r2SCAN run on La8Rh5Ag intermetallic (space group I-4) finished: lattice constant a = 9.171 Å, lattice constant c = 8.893 Å
vdW-DF2 run on Pt2Cu5Zn intermetallic (space group Pbam), Ga-on-Cu substitution (Ga(Cu)) (site 3 of 3), 1 in every 20 substituted finished: density of states within about 0.4 eV of the Fermi level = 0.217 states/eV per atom
LDA run on NaCl-type SnSe(110) surface, slab thickness = 14.7 Å (remark: doubtful: it includes the strain energy of another functional's geometry) finished: surface energy = 0.52 J/m2
MACE-MPA-0 (machine-learned potential) run on barium rhodium bismuth oxide Ba3Rh2BiO9 (space group P-3m1), neutral interstitial O (O(i)), 30-atom supercell, referenced to the pure elements finished: formation energy = 0.10 eV
r²SCAN+D3(BJ)-ATM run on ScPtZn intermetallic (space group Cmcm), neutral interstitial Zn (Zn(i)), cell size N_atoms = 36 finished: density of states within about 0.4 eV of the Fermi level = 0.430 states/eV per atom
r²SCAN+D3(BJ) run on Y2ScGaN4 (space group C2/m), neutral H interstitial, 32-atom cell finished: computed widest gap near the Fermi level = 1.121 eV, computed gap between filled and empty levels = 0.000 eV
r²SCAN+rVV10 run on indium gallium selenide In7GaSe8 (space group R3m) finished: volume = 28.8 Å³/atom
PET-MAD-S 1.6 (machine-learned potential) run on GeSc2Te4 (space group I-4) finished: shear modulus (Hill average) = 5.06 GPa, Young's modulus (Hill average) = 13.96 GPa, elastic constant C11 = 25.26 GPa, elastic constant C12 = 17.37 GPa, elastic constant C13 = 16.50 GPa, elastic constant C33 = 24.15 GPa
HSE06 run on In4AlP3SbAs (space group Cm) finished: mean distance from As to its 4 nearest neighbours = 2.593 Å, mean distance from Sb to its 4 nearest neighbours = 2.741 Å
r2SCAN run on Pd4AuAl intermetallic (space group C2/m), neutral Au monovacancy (V(Au)), cell size N_atoms = 36 finished: density of states within about 0.4 eV of the Fermi level = 0.539 states/eV per atom
r2SCAN run on θ-MnN (space group I4/mmm), Cu substituting for Mn, 1 in 16 finished: substitution energy = 2.47 eV
AM05+SOC run on L12 UAl3, Sn-on-Al substitution (Sn(Al)), 1 in every 24 substituted (remark: not the ground state; doubtful) finished: net spin moment of the cell = 14.01 μB
r²SCAN+rVV10 run on La3Fe2B2N3(100) surface (space group I4/mmm), slab thickness = 3.6 Å finished: density of states within about 0.2 eV of the Fermi level = 0.417 states/eV per atom, spin polarisation near the Fermi level = 29.94 %, largest spin moment on one atom = 2.809 μB
HSE12s run on Pt4Ni3Ga intermetallic (space group I4/mmm), (100) surface plane, slab thickness = 3.8 Å (remark: doubtful: it includes the strain energy of another functional's geometry) finished: surface energy = 1.76 J/m2
r²SCAN+D3(BJ) run on potassium cadmium tin sulfide K2CdSnS4 (space group C2) finished: volume = 27.7 Å³/atom
LDA run on GaAlBN3 (space group Cmc21), neutral N interstitial, 24-atom cell finished: computed widest gap near the Fermi level = 2.603 eV, computed gap between filled and empty levels = 0.202 eV
PET-OMat-S (machine-learned potential) run on Ba2InGa3 intermetallic (space group Fmmm), neutral In antisite on the Ga site (In(Ga)) (site 1 of 2), 24-atom supercell, referenced to the pure elements finished: formation energy = 0.11 eV
MACE-MPA-0 (machine-learned potential) run on NbRu2RhAl2 intermetallic (space group P4mm) (remark: without LO-TO splitting) finished: highest zone-center phonon = 349 cm-1
LDA run on YHBrI (space group P-3m1), atomically thin sheet, layer count 1 finished: electron effective mass = 0.35 m_e
PBEsol run on rock-salt HfN (space group Fm-3m), As-on-N substitution (As(N)), 1 in every 27 substituted finished: substitution energy = 5.33 eV
PBEsol run on zinc-blende InSb (space group F-43m) finished: longitudinal speed of sound in a polycrystal = 3.491 km/s, transverse speed of sound in a polycrystal = 1.870 km/s, elastic Debye temperature = 190.7 K [measured: longitudinal speed of sound = 3.66 km/s (298 K), transverse speed of sound = 1.91 km/s (293 K), Debye temperature = 203 K (referred to 0 K)]
r²SCAN+D3(BJ)-ATM run on cesium potassium chloride Cs3KCl4 (space group Cmmm), neutral K monovacancy (V(K)), cell size N_atoms = 32 finished: computed widest gap near the Fermi level = 5.600 eV, computed gap between filled and empty levels = 0.000 eV
optB88-vdW run on indium gallium phosphide InGa3P4 (space group Pm-3m) finished: density of states within about 0.4 eV of the Fermi level = 0.517 states/eV per atom
SOGGA run on HfTa2Te6 (space group C2/m) (remark: doubtful: it includes the strain energy of another functional's geometry) finished: formation energy = -0.46 eV/atom
PBEsol+D3(BJ) run on gold tin antimonide Au3SnSb2 (space group I4/mmm), Mg-on-Sn substitution (Mg(Sn)), 1 in every 5 substituted finished: density of states within about 0.4 eV of the Fermi level = 0.423 states/eV per atom
HSE06 run on scandium silicide Sc5Si3 (space group P6_3/mcm), Cd-on-Sc substitution (Cd(Sc)) (15-fold site), 1 in every 20 substituted (remark: doubtful: it includes the strain energy of another functional's geometry) finished: substitution energy = 1.67 eV
HSE06 run on YRhAl4Ge2 (space group R-3m), neutral Al-on-Ge antisite, 32-atom cell, from the pure elements (remark: doubtful: it includes the strain energy of another functional's geometry) finished: formation energy = 1.46 eV
HISS run on scandium manganese germanide ScMnGe (space group Pnma) (remark: not the ground state) finished: computed band gap = 0.00 eV
HSE06 run on chalcopyrite AgAlSe2, Pb-on-Ag substitution (Pb(Ag)), 1 in every 10 substituted finished: computed widest gap near the Fermi level = 2.250 eV, computed gap between filled and empty levels = 0.000 eV [measured: undoped AgAlSe2 (I-42d): band gap = 2.55 eV]
r2SCAN run on Pb5SnS4Se2 (space group Pm), neutral Pb vacancy (site 1 of 5), 24-atom cell finished: mean outward shift of the defect site's first shell of neighbours = 0.026 Å
HSE06 run on calcium lanthanum silicide CaLa2Si2 (space group P4/mbm), Ge-on-Si substitution (Ge(Si)), 1 in every 12 substituted finished: density of states within about 0.4 eV of the Fermi level = 0.331 states/eV per atom
PBEsol run on W2Co3Pt4 intermetallic (space group C2/m), (100) surface plane, slab thickness = 12.1 Å finished: magnetic moment = 0.25 μB/atom